Calculated properties

| Compound | Space group | System | experimental value | Theory | Volume [Å³/atom] |
|---|---|---|---|---|---|
| cubic perovskite BaMoO3 | Pm-3m | - | - | MACE-MPA-0 (machine-learned potential) | 14.3 |
| Cu2HN | R3m, no. 160 | - | - | r²SCAN | 9.6 |
| Ga2NP | P3m1, no. 156 | - | - | GGA-PBEsol | 15.5 |
| K2InGaSe4 | I-42m, no. 121 | - | - | GGA-PBEsol | 26.6 |
| MgCu2-type ErAl2 | - | - | - | MACE-MPA-0 (machine-learned potential) | 20.0 |
| In5Al3N8 | C2/m, no. 12 | biaxially strained by +1% in the (010) plane | - | SevenNet-l3i5 (machine-learned potential) | 11.5 |
| AlPTe4 | I222, no. 23 | - | - | rev-vdW-DF2 | 32.3 |
| anti-rutile Ti2N | - | - | volume = 12.37 Å³/atom (diffraction) | PET-OMat-S (machine-learned potential) | 12.4 |
| In2SbP | P-4m2, no. 115 | - | - | SevenNet-l3i5 (machine-learned potential) | 31.4 |
| α-Ti | - | [0001] axis strained uniaxially by +2.25% | unstrained Ti (P63/mmc): volume = 17.66 Å³/atom (diffraction) | GGA-PBEsol | 16.9 |
| HgCdSTe | P3m1 | +1.5% uniaxial strain along [11-20] | - | GGA-PBEsol | 29.7 |
| Li4CoCuIn2 | R3m, no. 160 | biaxially strained by -0.75% in the (11-20) plane | - | MACE-MPA-0 (machine-learned potential) | 15.4 |